Computed values

PBE gives AlB2P3 [Cmc2_1] (under an applied pressure of 16 GPa) a mean atomic volume of 13 Å³/atom.
PBE predicts that TeMoO6 [Pmm2] (at 3 GPa) has a mean atomic volume of 14 Å³/atom.
PBEsol gives Ni2Ag3Al3 [P4mm] a mean atomic volume of 14 Å³/atom.
PBE gives La5Sb3 [P6_3/mcm] a mean atomic volume of 33 Å³/atom.
PBE predicts that Ba3HfZr2O9 [Cmmm] ((001)-plane biaxial strain: -1%) has a mean atomic volume of 15 Å³/atom.
PBE+U gives GdNb2Pd8Cu [I4/mmm] a mean atomic volume of 16 Å³/atom.
PBEsol gives InB2N3 [Cmc2_1] a mean atomic volume of 8 Å³/atom.
PBEsol gives BaTiSb2 [I4/mmm] a mean atomic volume of 31 Å³/atom.
PBEsol predicts that InAlO3 [R32] has a mean atomic volume of 11 Å³/atom.
vdW-DF-cx gives RuCoAl2 [P4/mmm] a mean atomic volume of 13 Å³/atom.
PBEsol+D3(BJ) predicts that SrMg2CO [P3m1] has a mean atomic volume of 15 Å³/atom.
PBEsol gives SmPtGa3 [I-4m2] (remark: not the ground state) a mean atomic volume of 19 Å³/atom.
PET-OMAD-S (machine-learned potential) predicts that GeSi2O6 [C222] (-0.75% uniaxial strain along [001]) has a mean atomic volume of 15 Å³/atom.
MACE-MPA-0 (machine-learned potential) predicts that Zr2Ta3N5 [R-3m] (under an applied pressure of 20 GPa) has a mean atomic volume of 11 Å³/atom.
In experiments on CdO (Fm-3m), the volume is 12.94 Å³/atom (diffraction). WC predicts that CdO [F-43m] has a mean atomic volume of 16 Å³/atom.
PBEsol predicts that YSc4N5 [R-3m] (+1% uniaxial strain parallel to [0001]) has a mean atomic volume of 12 Å³/atom.
MACE-MPA-0 (machine-learned potential) predicts that BaCuCoAs2 [I-4m2] (-1% biaxial strain in the (001) plane) has a mean atomic volume of 21 Å³/atom.
MACE-MPA-0 (machine-learned potential) predicts that MgZnZr2O6 [Cm] has a mean atomic volume of 11 Å³/atom.
PET-MAD-S 1.6 (machine-learned potential) predicts that WCu5 [P6_322] has a mean atomic volume of 12 Å³/atom.
r²SCAN predicts that HfTiVN3 [P-3m1] (P-3m1 order with 0% unlike pairs) has a mean atomic volume of 10 Å³/atom.
EAM (force field) predicts that W3Mo4 [Fmmm] ((001)-plane biaxial strain: -1.6%) has a mean atomic volume of 15 Å³/atom.
In the lab, CsH (Fm-3m) shows a volume of 32.40 Å³/atom (diffraction). PET-MAD-S 1.6 (machine-learned potential) predicts that CsCl-type cesium hydride has a mean atomic volume of 28 Å³/atom.
rev-vdW-DF2 gives SnPbSSe [Pm] (-2.25% uniaxial strain parallel to [010]) a mean atomic volume of 27 Å³/atom.
PET-OMat-S (machine-learned potential) gives Na4SeSO8 [F222] (-2.4% uniaxial strain parallel to [100]) a mean atomic volume of 14 Å³/atom.
PBEsol gives Ti3Hf3C4Si2 [P3m1] a mean atomic volume of 13 Å³/atom.
In the lab, InP (F-43m) shows a volume of 25.03 Å³/atom (diffraction). LDA predicts that wurtzite indium(III) phosphide [P6_3mc] has a mean atomic volume of 25 Å³/atom.
In the lab, Au (Fm-3m) shows a volume of 16.88 Å³/atom (293 K, diffraction). SCAN predicts that Au [Im-3m] has a mean atomic volume of 17 Å³/atom.
In experiments on TaN (P-6m2), the volume is 10.78 Å³/atom (diffraction). PBE predicts that WC-type tantalum mononitride has a mean atomic volume of 11 Å³/atom.
PBE gives ordered In0.75Ga0.25N [P3m1] a mean atomic volume of 15 Å³/atom.
PBEsol predicts that Nb2MoRu9 [P4/mmm] (under an applied pressure of 4 GPa) has a mean atomic volume of 14 Å³/atom.
rigid-ion Morse (force field) predicts that Ba2SrTi3O9 [Cmmm] (-1.2% uniaxial strain along [100]) has a mean atomic volume of 13 Å³/atom.
MACE-MPA-0 (machine-learned potential) predicts that InBiC3N6 [R3c] has a mean atomic volume of 16 Å³/atom.